At the PBEsol level, HfMn in P-6m2 (remark: not the ground state) shows a mean density of states in a window of roughly ±0.2 eV centred on E<sub>F</sub> of 0.902 states/eV per atom, a ⟨v<sub>F</sub>⟩ of 2.802 10⁵ m/s, a DOS spin polarization near E<sub>F</sub> of -10.10 % and a largest local magnetic moment (spin contribution) of 3.342 μ_B.
According to LDA, PtAgCu<sub>2</sub> in Pmm2, orthorhombic has a mean density of states in a window of roughly ±0.2 eV centred on E<sub>F</sub> of 0.356 states/eV per atom and a ⟨v<sub>F</sub>⟩ of 6.751 10⁵ m/s.
According to BLYP, Cd<sub>6</sub>S<sub>2</sub>SeTe<sub>3</sub> in Cm, monoclinic has a theoretical E<sub>g</sub> of 0.55 eV.
According to PBEsol, FeCoGa<sub>2</sub> in P4/mmm, tetragonal (-1.2% [110] uniaxial strain) has a V/N of 11.5 Å3/atom.
According to SevenNet-l3i5 (machine-learned potential), KNi<sub>2</sub>Se<sub>2</sub> in I4/mmm, tetragonal (under an applied pressure of 1.5 GPa) has a V/N of 19.4 Å3/atom. Experiment gives KNi2Se2 (I4/mmm) at ambient pressure a volume of 20.49 Å³/atom (300 K, diffraction).
At the SCAN level, GeSi<sub>2</sub>O<sub>6</sub> in C2, monoclinic (-3% [100] uniaxial strain) shows a theoretical E<sub>g</sub> of 4.96 eV.
At the PET-OMAD-S (machine-learned potential) level, tetragonal molybdenum monoboride ((110) in-plane biaxial strain of -3.6%) shows an energy relative to the unstrained structure of 57.22 meV/atom and a mean in-plane normal stress in the tension-positive convention of -27.31 GPa.
At the MACE-MPA-0 (machine-learned potential) level, CrMnTe2 in Imm2 shows a bulk modulus B<sub>0</sub> of 48 GPa.
According to PBEsol, ordered ZnS<sub>0.8</sub>Se<sub>0.2</sub> in R3m, rhombohedral (under an applied pressure of 6 GPa) has a unit-cell parameter a of 3.738 Å, a length of lattice vector c of 45.97 Å, a density of 4.784 g/cc and an average nearest-neighbor distance of 2.279 Å.
At the PBEsol level, Ta<sub>3</sub>VO<sub>10</sub> in Pm, monoclinic shows a V/N of 13.3 Å3/atom.
At the LDA level, SnWTe4 in P3m1 shows a mean density of states in a window of roughly ±0.2 eV centred on E<sub>F</sub> of 0.558 states/eV per atom.
At the PET-OMat-S (machine-learned potential) level, La2CoVO6 in P4/mmm shows a polycrystalline shear modulus in the Voigt-Reuss-Hill approximation of 61.38 GPa, an E<sub>VRH</sub> of 160.3 GPa, a C11 of 253.8 GPa, a C12 of 56.77 GPa, a C13 of 102.7 GPa and a C33 of 209.9 GPa.
At the HSE06 level, ordered Si<sub>0.625</sub>Ge<sub>0.375</sub> in P-43m, cubic (under an applied pressure of 1 GPa) shows a theoretical E<sub>g</sub> of 1.02 eV.
At the r2SCAN level, Ce2AsN2 in I4/mmm (at 2 GPa) shows a V/N of 19.0 Å3/atom.
According to MACE-MPA-0+D3(BJ) (machine-learned potential), wurtzite carborundum (-1% [0001] uniaxial strain) has an energy relative to the unstrained structure of 2.074 meV/atom and a uniaxial stress σ (positive in tension) of -6.531 GPa.
At the PBEsol level, MgCd<sub>2</sub>ZnO<sub>4</sub> in Pm, monoclinic (+3% [001] uniaxial strain) shows an energy relative to the unstrained structure of 2.927 meV/atom and a uniaxial stress σ (positive in tension) of 2.059 GPa.